Simulation summary

As measured, unstrained TeO2 (alpha-TeO2 (paratellurite), P41212) has a smallest direct gap of 3.79 eV (powder, diffuse reflectance spectroscopy). At the HSE06 level, α-TeO2 (P41212) (+1.2% uniaxial strain along [100]) shows a calculated smallest direct gap of 4.226 eV.

According to mBJ, BeGaAlSe4 (I-4) has a calculated smallest direct gap of 2.760 eV.

According to PET-OMat-S (machine-learned potential), Mg2Si2P3As (C2) (remark: without LO-TO splitting) has a highest zone-center phonon frequency of 459 cm⁻¹.

At the SevenNet-l3i5 (machine-learned potential) level, InAu2Sb (Pmmm) shows a bulk modulus of 74 GPa.

At the r2SCAN level, Mg2InSbN4 (Pmn21) shows a lattice constant a of 6.832 Å, a lattice constant b of 5.943 Å, a lattice constant c of 5.487 Å, a density of 5.087 g/cm³, a mean distance to the nearest neighbour of 2.037 Å and a mean distance from In to its 4 nearest neighbours of 2.169 Å.

When unstrained Pt3In (Pm-3m) is measured, the volume is 15.86 Å³/atom (diffraction). At the r2SCAN level, L12 Pt3In (Pm-3m) (+2.4% uniaxial strain along [001]) shows a volume of 16.3 Å³ per atom.

At the HSE06 level, YSc4AlN6 (Pmmm) shows a formation energy of -1.80 eV per atom.

At the PET-OMat-S (machine-learned potential) level, MgHg4Se4Te (I-4m2) (remark: without LO-TO splitting) shows a highest zone-center phonon frequency of 262 cm⁻¹.

According to EAM (force field), L12 Ni3Fe (Pm-3m) (remark: without LO-TO splitting) has a highest zone-center phonon frequency of 311 cm⁻¹.

According to PBEsol, LaYSc2Au4In4 (C2/m) has a volume of 21.8 Å³ per atom.

At the AM05 level, TiFeCuIn (F-43m) (remark: not the ground state) shows a net magnetic moment of 0.28 μB per atom.

According to PBEsol, CdHg5S2Se4 (P1) (+1% biaxial strain in the (001) plane, other dimensions held) (remark: without LO-TO splitting) has a highest zone-center phonon frequency of 255 cm⁻¹.

At the r2SCAN level, MnIr4 (I4/m) (remark: not the ground state) shows a density of states within about 0.4 eV of the Fermi level of 0.799 states/eV per atom, a spin polarisation near the Fermi level of 28.22 % and a largest spin moment on one atom of 3.630 μB.

At the MACE-MPA-0 (machine-learned potential) level, Sc2VC2 (C2/c) shows a formation energy of -0.58 eV per atom.

In the lab, unstrained CaMg2Bi2 (P-3m1) shows a volume of 29.57 Å³/atom (173 K, diffraction). According to PET-OMAD-S (machine-learned potential), CaMg2Bi2 (P-3m1) (+1.5% biaxial strain in the (0001) plane) has a volume of 30.1 Å³ per atom.

At the r2SCAN level, CsClF6 (R-3) (-0.8% biaxial strain in the (0001) plane) shows a volume of 17.0 Å³ per atom.